Within hybrid DFT (HSE06), lead incorporated on the scandium sublattice (PbSc) in rhombohedral O12 Sc6 Te1 (R3̄) (1 of 12 replaced) is found to have an a-axis lattice constant of 9.304 angstrom, a cell parameter along the c axis of 8.805 angstrom, a ⟨d⟩ from the doped site to its 6 NNs of 2.297 angstrom and a per-atom volume change ΔV/V_0 of 2.458 %.

monoclinic rubidium magnesium gold telluride (RbMgAuTe₂) (C2/m) was studied in DFT (r2SCAN), where its a-axis lattice constant equals 6.821 angstrom, its b-axis length equals 15.28 angstrom and its cell parameter along the c axis equals 6.640 angstrom.

Within DFT (r2SCAN), antimony incorporated on the tin sublattice (SbSn) (next to 6 S) in monoclinic Pt1 S7 Se1 Sn3 (Cm) (1 of 6 replaced) is found to have an a-axis lattice constant of 12.62 angstrom, a b-axis length of 7.442 angstrom, a cell parameter along the c axis of 7.295 angstrom, a ⟨d⟩ from the doped site to its 6 NNs of 2.635 angstrom and a per-atom volume change ΔV/V_0 of 0.435 %.

Within DFT (PBEsol), RbBi2 (Fd-3m) is found to have an a-axis lattice constant of 9.494 angstrom. Measurements on it find a = 9.586 Å (cubic MgCu2-type Laves phase, time-of-flight neutron powder diffraction).

Within DFT (r2SCAN), orthorhombic Ca-Ni-Cu-Sn compound Ca₂NiCuSn₄ (Amm2) is found to have an a-axis lattice constant of 4.430 angstrom, a b-axis length of 4.422 angstrom, a cell parameter along the c axis of 19.11 angstrom, a ρ of 6.009 g/cm^3, a mean nearest-neighbour distance of 2.726 angstrom and a shortest interatomic distance of 2.477 angstrom.

Within DFT (r2SCAN), monoclinic As2 In3 P1 (Pm) is found to have an a-axis lattice constant of 7.395 angstrom, a b-axis length of 4.273 angstrom, a cell parameter along the c axis of 10.46 angstrom and a conventional unit-cell parameter β of 90.05 degrees.

Within DFT (r2SCAN), monoclinic Rh-Co-Ni compound Rh₄CoNi₅ (C2/m) is found to have an a-axis lattice constant of 13.20 angstrom, a b-axis length of 3.665 angstrom, a cell parameter along the c axis of 5.137 angstrom, a ρ of 10.46 g/cm^3, a mean nearest-neighbour distance of 2.539 angstrom and a conventional unit-cell parameter β of 102.7 degrees.

Within DFT (r2SCAN), aluminum incorporated on the zinc sublattice (AlZn) (4-fold site) in orthorhombic Sr-Cu-Zn compound Sr₃Cu₃Zn₈ (Immm) (6.25% Al-doped) is found to have an a-axis lattice constant of 4.319 angstrom, a b-axis length of 10.51 angstrom, a cell parameter along the c axis of 12.36 angstrom, a ⟨d⟩ from the doped site to its 4 NNs of 2.588 angstrom and a per-atom volume change ΔV/V_0 of 0.629 %.

hexagonal lithium chloride (P6₃/mmc) was studied in hybrid DFT (HSE06), where its a-axis lattice constant equals 3.574 angstrom, its cell parameter along the c axis equals 6.028 angstrom, its ρ equals 2.111 g/cm^3, its mean nearest-neighbour distance equals 2.555 angstrom and its shortest interatomic distance equals 2.555 angstrom. As measured, LiCl (rock-salt, Fm-3m) has a density of 2.068 g/cm³ (298 K).

Within DFT (r2SCAN), tetragonal Nb-Mo compound Nb₃Mo₂ (I4/mmm) is found to have an a-axis lattice constant of 3.232 angstrom and a cell parameter along the c axis of 16.20 angstrom.

orthorhombic Sr-Pd-In compound SrPdIn (Pnma) was studied in DFT (r2SCAN), where its a-axis lattice constant equals 7.623 angstrom, its b-axis length equals 4.587 angstrom, its cell parameter along the c axis equals 8.568 angstrom, its ρ equals 6.849 g/cm^3, its mean nearest-neighbour distance equals 2.951 angstrom and its average distance from Pd to its 9 nearest neighbors equals 3.075 angstrom.

monoclinic Al11 Cd1 Co2 Ni4 Pt6 (Cm) was studied in DFT (r2SCAN) (remark: not the ground state), where its a-axis lattice constant equals 7.343 angstrom, its b-axis length equals 12.71 angstrom and its cell parameter along the c axis equals 7.346 angstrom.

Within DFT (r2SCAN), tetragonal O4 Rh1 Sb1 (I4₁md) is found to have an a-axis lattice constant of 6.553 angstrom, a cell parameter along the c axis of 6.245 angstrom, a ρ of 7.150 g/cm^3, a mean nearest-neighbour distance of 1.984 angstrom and a shortest interatomic distance of 1.966 angstrom.

Within DFT (PBEsol), Co substituting for Sn in rock-salt SnSe (Fm-3m) (12.5% Co) is found to have an a-axis lattice constant of 5.844 angstrom, a ⟨d⟩ from the doped site to its 6 NNs of 2.713 angstrom and a per-atom volume change ΔV/V_0 of -5.020 %.

rhombohedral Ca-Zn-Al compound Ca₄Zn₂Al (R3̄m) was studied in DFT (r2SCAN), where its a-axis lattice constant equals 5.174 angstrom and its cell parameter along the c axis equals 25.40 angstrom.

Ga substituting for Ge in Na2CdGeSe4 (I-4) (1 in 4) was studied in DFT (r2SCAN), where its a-axis lattice constant equals 6.796 angstrom, its cell parameter along the c axis equals 9.812 angstrom, its ⟨d⟩ from the doped site to its 4 NNs equals 2.403 angstrom and its per-atom volume change ΔV/V_0 equals -0.990 %.